DFT results

## Cr3MoO12 in I4mm
LDA results
volume: 12.7 Å³ per atom

## simple cubic elemental tin
GFN1-xTB (tight binding) results
volume: 24.4 Å³ per atom
experiment: Sn (I41/amd): volume 27.06 Å³/atom (298 K, diffraction)

## EuBi3 in P4/mmm, +0.75% biaxial strain in the (001) plane
r²SCAN results
volume: 31.3 Å³ per atom

## Zn2SSe in No. 156
PET-OMat-S (machine-learned potential) results
volume: 21.9 Å³ per atom